Calculated properties

Task: estimate the DFT (r2SCAN) result for palladium phosphide sulfide [P2<sub>1</sub>3, cubic].
Answer: lattice parameter a 5.856 Å

Q: What does DFT (r2SCAN) give for MnPt<sub>7</sub> [I4/mmm, tetragonal]?
A: The lattice parameter a is 5.558 Å and the unit cell dimension c is 7.851 Å.

As measured, Bi2Al4O9 (Pbam) has a = 7.712, b = 8.112, c = 5.708 Å (diffraction, on the paper's own axes).
Q: What does DFT (r2SCAN) give for Bi<sub>2</sub>Al<sub>4</sub>O<sub>9</sub> [Pbam, orthorhombic]?
A: The lattice parameter a is 7.735 Å, the unit-cell edge length b is 8.127 Å and the unit cell dimension c is 5.697 Å.

Task: estimate the DFT (PBEsol) result for Nb10C7 [C2/m].
Answer: lattice parameter a 5.425 Å, unit-cell edge length b 15.53 Å, unit cell dimension c 5.439 Å, mass per unit volume 7.793 g/cc, mean nearest-neighbour distance 2.139 Å and β (conventional cell) 109.6 degrees

Q: What does DFT (r2SCAN) give for a Mn dopant on an Al site (6-fold site) in δ-Al<sub>3</sub>Ni<sub>2</sub> [P-3m1, trigonal] (substitution level 1/18)?
A: The lattice parameter a is 4.009 Å, the unit cell dimension c is 4.877 Å, the average nearest-neighbor distance at the 6-coordinate dopant site is 2.449 Å and the change in average atomic volume is 0.460 %.

Task: estimate the DFT (r2SCAN) result for a Co dopant on a Ni site in LaRhNiP<sub>2</sub> [Cmme, orthorhombic] (substitution level 1/6).
Answer: lattice parameter a 5.810 Å, unit-cell edge length b 5.813 Å, unit cell dimension c 9.464 Å, average nearest-neighbor distance at the 5-coordinate dopant site 2.263 Å and change in average atomic volume -0.367 %

Q: What does DFT (r2SCAN) give for RhSnS [P-1, triclinic]?
A: The lattice parameter a is 6.209 Å, the unit-cell edge length b is 6.233 Å and the unit cell dimension c is 6.264 Å.

Q: What does DFT (r2SCAN) give for Mo substituting for Cd in zinc-blende CdS [F-43m] (1 in 16)?
A: The lattice parameter a is 5.864 Å, the average nearest-neighbor distance at the 4-coordinate dopant site is 2.356 Å and the change in average atomic volume is -1.003 %.

Task: estimate the DFT (PBEsol) result for Al<sub>2</sub>PAs [P4/mmm, tetragonal].
Answer: lattice parameter a 3.639 Å, unit cell dimension c 5.147 Å, mass per unit volume 3.896 g/cc, mean nearest-neighbour distance 2.573 Å and Al–neighbour distance averaged over the 6 closest atoms 2.573 Å

Q: What does DFT (r2SCAN) give for Rh substituting for Pt in VPt3 [Pm-3m] (1 in 24) (remark: doubtful)?
A: The lattice parameter a is 3.893 Å, the average nearest-neighbor distance at the 12-coordinate dopant site is 2.734 Å and the change in average atomic volume is -0.418 %.

Q: What does DFT (r2SCAN) give for a Mg dopant on a Ge site (site 2 of 3) in IrGe<sub>4</sub> [P3<sub>1</sub>21, trigonal] (substitution level 1/24)?
A: The lattice parameter a is 6.234 Å, the unit cell dimension c is 7.850 Å, the average nearest-neighbor distance at the 4-coordinate dopant site is 2.703 Å and the change in average atomic volume is 0.810 %.

Task: estimate the hybrid DFT (HSE06) result for an Y dopant on a Sc site in Sc<sub>2</sub>S<sub>2</sub>Se [Immm, orthorhombic] (substitution level 1/18).
Answer: lattice parameter a 3.774 Å, unit-cell edge length b 5.119 Å, unit cell dimension c 11.95 Å, average nearest-neighbor distance at the 6-coordinate dopant site 2.711 Å and change in average atomic volume 1.175 %